Computed values

Calculations on WMo3N4 in P63mc with LDA (VWN) yield a density of states within about 0.4 eV of the Fermi energy of 0.405 states/eV per atom.
Calculations on cubic perovskite strontium titanium oxide (at 1.5 GPa) with TASK yield an electron effective mass of 0.64 m0. As measured, SrTiO3 (Pm-3m) has an electron mass of 1.8 mₑ (roughly, a density-of-states mass, at light doping, below 9 K, from the electronic specific heat, on Nb-doped single crystals).
Calculations on ordered RuGe0.75Si0.25 in R3 (ε_biax = +2% in the (0001) plane, all other strains zero) with r²SCAN yield a mean NN distance of 2.431 Å, a min. Ru–1NN distance of 2.398 Å and a longest Ru bond length in the first coordination shell of 3.035 Å.
Calculations on ZnCdGaAl3O8 in R3m with MACE-MPA-0 (machine-learned potential) yield a mean atomic volume of 10.5 Å³/atom.
With PBEsol, we obtain for LiScAs2O7 in C2 (ε_[100] = +1.2%, uniaxial) an electron effective mass of 0.57 m0.
With PBEsol, we obtain for Ce2YScO6 in P3m1 (at 6 GPa) a mean atomic volume of 13.0 Å³/atom.
Calculations on GeSi2 in Cm with PBEsol yield a calculated energy gap of 0.36 eV.
Calculations on ZnIn2P2Br2 in R3m with rev-vdW-DF2 yield a density of states within about 0.4 eV of the Fermi energy of 0.295 states/eV per atom.
Calculations on YGaAl2N4 in P-42m with PW91 yield a harmonic mean of the directional hole effective masses of 1.541 m0.
With LAK, we obtain for NaCl-type scandium phosphide a mean atomic volume of 19.3 Å³/atom. Experimentally, it has a volume of 18.74 Å³/atom (diffraction).
Calculations on Cs2CuAlBr6 in P4/mmm with PBE yield a density of states within about 0.2 eV of the Fermi energy of 0.118 states/eV per atom.
Calculations on InScPI in P4mm with LDA (VWN) yield a density of states within about 0.2 eV of the Fermi energy of 0.106 states/eV per atom.
With PBE, we obtain for GeSi2N4 in Imma (-2.4% biaxial strain parallel to (001)) a longest N bond length in the first coordination shell of 2.013 Å and an ε_zz (z normal to the (001) plane) of 1.773 %.
Calculations on Nb2SiAs in P63/mmc with MACE-MPA-0 (machine-learned potential) yield a formation energy from the elements of -0.46 eV per atom.
With PBEsol, we obtain for TaVO5 in Pm an a-axis lattice constant of 3.786 Å, a cell parameter along the b axis of 3.636 Å, a unit-cell edge length c of 6.410 Å, a mass density of 5.999 g/cm^3, a mean NN distance of 1.819 Å and a β angle of the conventional unit cell of 102.0 deg.
Calculations on ordered In0.5Ga0.5N in P3m1 (-1% biaxial strain parallel to (0001)) with PBE yield a lowest zone-center optical phonon frequency (negative if imaginary) of 102.9 cm^-1.
Calculations on Pb3CGe2 in I-4m2 with PBE yield a mass density of 7.672 g/cm^3, a mean NN distance of 2.587 Å, an a-axis lattice constant of 4.252 Å, a unit-cell edge length c of 18.65 Å and an average Pb-site bond length (first coordination sphere) of 2.587 Å.
Calculations on ordered Si0.375Ge0.625 in Pmm2 with PBEsol (remark: without LO-TO splitting) yield a highest phonon wavenumber at q = 0 (without LO–TO splitting) of 461 cm^-1.
Calculations on K2TaNbO6 in Amm2 (-1.5% biaxial strain parallel to (001)) with PBEsol yield a lowest zone-center optical phonon frequency (negative if imaginary) of 69.00 cm^-1, an average ε_∞ of 5.420 and a zero-frequency electronic refractive index (directional average) of 2.328. Experimentally, KTa0.5Nb0.5O3 (alloy) has a refractive index of 2.275 (film, at 488 nm).
Calculations on Ga2AlN3 in P3m1 (ε_biax = +3% in the (0001) plane, all other strains zero) with GW (G0W0@LDA) yield a calculated energy gap of 3.14 eV. In experiments on Ga2AlN3 (alloy, P63mc), the band gap is 4.09 eV (film, photoluminescence peak).
Calculations on rock-salt sodium iodide (ε_[111] = -4.5%, uniaxial) with GW (G0W0@LDA) yield a calculated minimum direct energy gap of 5.446 eV. In experiments on unstrained NaI (rock salt, Fm-3m), the band gap is 5.9 eV (mostly low-temperature values).
Calculations on Hg2Zn2Se2TeS in P3m1 with r²SCAN yield a calculated energy gap of 0.00 eV.
With HSE06, we obtain for B2 rubidium bromide a calculated energy gap of 5.28 eV. When RbBr (rocksalt, Fm-3m) is measured, the band gap is 7.4 eV.
With PBE, we obtain for InGaAl4N6 in Cm (remark: doubtful: it includes the strain energy of another functional's geometry) a formation energy from the elements of -1.09 eV per atom.
Calculations on HfZrTi2O8 in Pm (+1.6% biaxial strain parallel to (001)) with PBE yield a longest Hf bond length in the first coordination shell of 2.065 Å and an ε_zz (z normal to the (001) plane) of -2.498 %.
Calculations on TaWCN in P3m1 with PET-OMAD-S (machine-learned potential) yield a mean atomic volume of 10.6 Å³/atom.
Calculations on Nb2C in P-3m1 (at 3 GPa) with PBE (remark: doubtful) yield a free-carrier plasma energy averaged over all directions of 3.046 eV and a free-carrier plasma energy in the c direction of 3.168 eV.
With PBE, we obtain for ordered Ge0.25Si0.75 in Fmm2 a modulus of rigidity (Hill average) of 44.24 GPa and an isotropic Young's modulus in the Voigt–Reuss–Hill (VRH) scheme of 110.8 GPa.
Calculations on LaYCuS4 in I4mm (at 15 GPa) with LDA yield a density of states within about 0.2 eV of the Fermi energy of 0.175 states/eV per atom.
Calculations on Mn6RuPdN2 in P4/mmm (-0.75% biaxial strain parallel to (001)) with PBE (remark: doubtful) yield a mean atomic volume of 11.6 Å³/atom.
With HSE06@PBE, we obtain for CdHgZn2S4 in P3m1 (+3% biaxial strain parallel to (0001)) a calculated energy gap of 1.66 eV.
With PBEsol, we obtain for MnRhCuSn in F-43m (at 15 GPa) a mean atomic volume of 13.5 Å³/atom.